When CdHg6Se3Te4 (R3m) is calculated with PET-OMat-S (machine-learned potential), the C44 is 12.25 GPa, the Poisson's ratio (Voigt–Reuss–Hill average) is 0.328, the polycrystalline P-wave velocity is 2.750 km s⁻¹, the polycrystalline shear wave velocity is 1.392 km s⁻¹ and the elastic Debye temperature θD is 143.1 K.
We ran optB88-vdW on HfN (Fm-3m) (at the lattice parameters of InN) and found that its C44 is 95.76 GPa, its Poisson's ratio (Voigt–Reuss–Hill average) is 0.229, its polycrystalline P-wave velocity is 5.040 km s⁻¹, its polycrystalline shear wave velocity is 2.988 km s⁻¹ and its elastic Debye temperature θD is 419.0 K. As measured, unstrained HfN (Fm-3m) has a C44 of 150 GPa (295 K, neutron scattering) and a Poisson's ratio of 0.28 (sound velocity). As measured, unstrained HfN (NaCl type, Fm-3m) has a Debye temperature of 291 K (298 K, diffraction, X-ray Debye-Waller factors).
When Al8La2Mo (P4/mmm) is calculated with MACE-MPA-0 (machine-learned potential), the C44 is 59.71 GPa.
We ran SevenNet-l3i5 (machine-learned potential) on InP2Y (P4/mmm) and found that its C44 is 17.85 GPa, its Poisson's ratio (Voigt–Reuss–Hill average) is 0.337, its polycrystalline P-wave velocity is 4.857 km s⁻¹, its polycrystalline shear wave velocity is 2.408 km s⁻¹ and its elastic Debye temperature θD is 286.5 K.
When rocksalt LaTe (Fm-3m) is calculated with DFT-PBE, the C44 is 8.43 GPa and the Poisson's ratio (Voigt–Reuss–Hill average) is 0.327.
When N6NbTi2W3 (P3m1) is calculated with PET-OMAD-S (machine-learned potential), the C44 is 226.1 GPa, the Poisson's ratio (Voigt–Reuss–Hill average) is 0.249, the polycrystalline P-wave velocity is 7.149 km s⁻¹, the polycrystalline shear wave velocity is 4.132 km s⁻¹ and the elastic Debye temperature θD is 635.6 K.
We ran PET-OMat-S (machine-learned potential) on CGa2S (P3m1) and found that its C44 is 30.49 GPa, its Poisson's ratio (Voigt–Reuss–Hill average) is 0.233, its polycrystalline P-wave velocity is 5.549 km s⁻¹, its polycrystalline shear wave velocity is 3.273 km s⁻¹ and its elastic Debye temperature θD is 424.1 K.
We ran DFT-PBEsol on Ba2HfPbO6 (P4/mmm) and found that its C44 is 76.92 GPa.